Formula	Symmetry	System	Method	Result	experimental value
La₂Ge₂Se	R3̄m	at 8 GPa	DFT (r2SCAN)	length of lattice vector a 4.222 Å; unit cell dimension c 22.98 Å; ρ 7.049 g/cm3; avg. NN distance r_NN 2.797 Å; minimum distance from Se to its nearest neighbors 3.027 Å; first-shell Se bond distance (max.) 3.027 Å	-
CaPdAl₆ intermetallic	P4/mmm	-2.4% biaxial strain in the (001) plane	DFT (r2SCAN)	length of lattice vector a 4.133 Å; unit cell dimension c 8.835 Å; ρ 3.393 g/cm3; avg. NN distance r_NN 2.632 Å; minimum distance from Pd to its nearest neighbors 2.547 Å; first-shell Pd bond distance (max.) 2.547 Å	-
Sr₂Rh₃Sn intermetallic	R3̄m	-	DFT (r2SCAN)	length of lattice vector a 5.792 Å; unit cell dimension c 12.74 Å; ρ 8.108 g/cm3; avg. NN distance r_NN 2.842 Å	-
Pt3TeS3Se2	Cm	-	r2SCAN+D3(BJ)	length of lattice vector a 12.02 Å; lattice parameter b 3.700 Å; unit cell dimension c 8.187 Å; ρ 8.877 g/cm3; avg. NN distance r_NN 2.464 Å; ∠(a, c) of the conventional cell 96.33 deg	-
Ga8TeSe7	P3m1	-0.75% uniaxial strain along [11-20]	r2SCAN+D3(BJ)	length of lattice vector a 3.795 Å; unit cell dimension c 32.47 Å; ρ 5.101 g/cm3; avg. NN distance r_NN 2.454 Å; minimum distance from Te to its nearest neighbors 2.586 Å; first-shell Te bond distance (max.) 2.588 Å	-
Ga₄In₂NP₄As	P1	-1% biaxial strain in the (100) plane	hybrid DFT (HSE06)	length of lattice vector a 6.658 Å; lattice parameter b 6.611 Å; unit cell dimension c 7.358 Å; ρ 4.915 g/cm3; avg. NN distance r_NN 2.226 Å; minimum distance from As to its nearest neighbors 2.395 Å	-
InHg₂AgSe₂S₂	Cm	-	DFT (r2SCAN)	length of lattice vector a 15.58 Å; lattice parameter b 4.249 Å; unit cell dimension c 7.308 Å; ρ 6.510 g/cm3; avg. NN distance r_NN 2.553 Å; ∠(a, c) of the conventional cell 116.9 deg	-
PdTeSe	P3m1	-	DFT (r2SCAN)	length of lattice vector a 3.924 Å; unit cell dimension c 5.063 Å; ρ 7.699 g/cm3; avg. NN distance r_NN 2.618 Å; min. NN distance for Pd 2.595 Å	-
TaNbCu₃Al₃ intermetallic	P4mm	+3% biaxial strain in the (001) plane	DFT (r2SCAN)	length of lattice vector a 3.960 Å; unit cell dimension c 7.651 Å; ρ 7.548 g/cm3; avg. NN distance r_NN 2.653 Å; minimum distance from Cu to its nearest neighbors 2.571 Å; first-shell Cu bond distance (max.) 2.883 Å	-
SnAgNaMgS₄	I4̄	+1.6% uniaxial strain along [001]	DFT (r2SCAN)	length of lattice vector a 5.937 Å; unit cell dimension c 11.34 Å; ρ 3.342 g/cm3; avg. NN distance r_NN 2.474 Å; minimum distance from S to its nearest neighbors 2.411 Å; first-shell S bond distance (max.) 2.685 Å	-
YZrPb intermetallic	P4/nmm	-	DFT (r2SCAN)	length of lattice vector a 4.399 Å; unit cell dimension c 8.336 Å; ρ 7.975 g/cm3; avg. NN distance r_NN 3.142 Å; Pb–neighbour distance averaged over the 9 closest atoms 3.169 Å	-
calcium vanadium oxide CaV₂O₆	C2/m	-	DFT-PBEsol	length of lattice vector a 10.36 Å; lattice parameter b 3.620 Å; unit cell dimension c 7.174 Å; ρ 3.008 g/cm3; avg. NN distance r_NN 1.777 Å; ∠(a, c) of the conventional cell 102.3 deg	a = 10.049, b = 3.671, c = 7.033 Å (powder XRD, on the paper's own axes)
Nb₅Cu intermetallic	Cmmm	-	DFT (r2SCAN)	length of lattice vector a 4.526 Å; lattice parameter b 13.36 Å; unit cell dimension c 3.378 Å; ρ 8.589 g/cm3; avg. NN distance r_NN 2.761 Å	-
Ba₂SrIn intermetallic	P4/mmm	-	DFT (r2SCAN)	length of lattice vector a 4.326 Å; unit cell dimension c 10.79 Å; ρ 3.924 g/cm3; avg. NN distance r_NN 3.817 Å	-
InGeTe2	R-3m	+1% uniaxial strain along [1-100]	DFT (r2SCAN)	length of lattice vector a 4.338 Å; unit cell dimension c 21.07 Å; ρ 6.462 g/cm3; avg. NN distance r_NN 3.026 Å; minimum distance from Te to its nearest neighbors 3.002 Å; first-shell Te bond distance (max.) 3.112 Å	-
ilmenite NbNaO₃	-	-	DFT (r2SCAN)	length of lattice vector a 5.343 Å; unit cell dimension c 15.54 Å; ρ 4.251 g/cm3; avg. NN distance r_NN 1.983 Å	a = 5.335, c = 15.611 Å (powder, Powder X-ray Rietveld refinement); NbNaO3 (orthorhombic, Pbcm): density 4.55 g/cm³